Calculated properties

crystal	space group	case	functional	remark	result	experiment
cubic Br$_{3}$CsPb	No. 221	-	AM05	-	hole mass (harmonic mean over directions) 0.158 m_e	Br3CsPb (Pnma): hole mass = 0.24 m_e (single crystal, angle-resolved photoelectron spectroscopy)
rhombohedral GePt$_{2}$SiTi$_{2}$	No. 160	(11$\bar{2}$0) plane strained biaxially by -1%	optB88-vdW	-	hole mass (harmonic mean over directions) 0.768 m_e	-
monoclinic P$_{2}$Pb$_{2}$S$_{7}$	No. 5	uniaxial strain ∥ [001]: -0.5%	PBEsol	-	hole mass (harmonic mean over directions) 1.062 m_e; energy relative to the unstrained cell 0.029 meV/atom; uniaxial stress, positive in tension -0.097 GPa	-
monoclinic AlInSb$_{2}$	No. 8	uniaxial strain ∥ [001]: +1%	PBEsol	-	hole mass (harmonic mean over directions) 0.088 m_e; energy relative to the unstrained cell 0.542 meV/atom; uniaxial stress, positive in tension 0.550 GPa	-
Ba2ZrTiO6	P4/mmm	+1% biaxial strain in the (110) plane	PBEsol	doubtful	hole mass (harmonic mean over directions) 1.302 m_e	-
trigonal Cd$_{3}$Mg$_{3}$S$_{5}$Se	No. 156	-	WC	-	hole mass (harmonic mean over directions) 0.521 m_e	-
tetragonal Hf$_{3}$O$_{8}$Zr	No. 115	(100) plane strained biaxially by -1%	PBE	doubtful	hole mass (harmonic mean over directions) 1.223 m_e	-
trigonal Mo$_{3}$S$_{7}$SeW	No. 156	-	r²SCAN+rVV10	-	hole mass (harmonic mean over directions) 1.019 m_e	-
rhombohedral Bi$_{2}$O$_{6}$PbTi	No. 146	(0001) plane strained biaxially by +2%	r2SCAN	-	hole mass (harmonic mean over directions) 0.828 m_e; energy relative to the unstrained cell 8.064 meV/atom; mean in-plane stress, positive in tension 4.491 GPa	-
monoclinic N$_{4}$O$_{4}$Ta$_{3}$V	No. 8	-	LDA+U	doubtful	hole mass (harmonic mean over directions) 1.404 m_e	-
monoclinic Cl$_{6}$CsLi$_{4}$Rb	No. 12	-	LDA	-	hole mass (harmonic mean over directions) 1.204 m_e	-
cubic CsInMoS$_{4}$	No. 216	-	SCAN	-	hole mass (harmonic mean over directions) 0.793 m_e	-
cubic INa	No. 225	-4.5% uniaxial deformation along [111], cell otherwise fixed	PBE	-	hole mass (harmonic mean over directions) 0.709 m_e	-
orthorhombic Ge$_{2}$SSe	No. 31	-	PBE	-	hole mass (harmonic mean over directions) 0.307 m_e	-
AgCuCl2	P3m1	-	PBE	-	hole mass (harmonic mean over directions) 0.851 m_e	-
monoclinic CdHg$_{2}$Te$_{8}$Zn$_{5}$	No. 6	-	GLLB-SC	-	hole mass (harmonic mean over directions) 0.194 m_e	-